First-principles data

1. lithium metasilicate (Cmc21): PET-MAD-S 1.6+D3(BJ) (machine-learned potential) volume 9.5 Å³/atom [experimental value: volume = 9.83 Å³/atom (298 K, diffraction)]
2. cuprite cuprous oxide, -1.5% uniaxial strain along [111]: rigid-ion Morse (force field) volume 12.9 Å³/atom [experimental value: unstrained Cu2O (Pn-3m): volume = 12.96 Å³/atom (diffraction)]
3. VNbCN (P3m1), +1.5% biaxial strain in the (11-20) plane: PBE volume 10.1 Å³/atom
4. PtRu5 (P-6m2): r2SCAN volume 13.8 Å³/atom
5. CaO6Sn2Sr (P4/mmm): PBEsol volume 13.3 Å³/atom
6. CaIn (Pm-3m), +2% uniaxial strain along [111]: PET-MAD-S 1.6 (machine-learned potential) volume 28.6 Å³/atom
7. ordered Sc0.5Al0.5N (I41/amd), -0.8% biaxial strain in the (001) plane: SevenNet-0 (machine-learned potential) volume 10.1 Å³/atom
8. ordered In0.5Al0.5N (P3m1): PBEsol volume 12.9 Å³/atom
9. wurtzite GaP (P63mc), +1% uniaxial strain along [1-100]: GFN1-xTB (tight binding) volume 22.6 Å³/atom [experimental value: unstrained GaP (F-43m): volume = 20.24 Å³/atom (diffraction)]
10. nickel diarsenide (C2/c): LDA volume 16.6 Å³/atom [experimental value: NiAs2 (Pnnm): volume = 16.29 Å³/atom (diffraction)]
11. Si3P4 (P63/m), at 2 GPa: PBE+D3(BJ) volume 20.9 Å³/atom
12. beta-tridymite silica (P63/mmc), -2% biaxial strain in the (11-20) plane: BKS (force field) volume 16.6 Å³/atom [experimental value: unstrained SiO2 (P63/mmc): volume = 15.23 Å³/atom (diffraction)]
13. FeMgO3 (R-3), +3% biaxial strain in the (0001) plane: CHGNet 0.3.0 (machine-learned potential) volume 10.7 Å³/atom
14. ordered In0.75Ga0.25N (Pm), +3% uniaxial strain along [010]: GFN1-xTB (tight binding) volume 16.3 Å³/atom
15. cubic cesium thallium trichloride (Fm-3m): LDA volume 31.6 Å³/atom
16. MgLa2O4 (I4/mmm): LAK volume 13.9 Å³/atom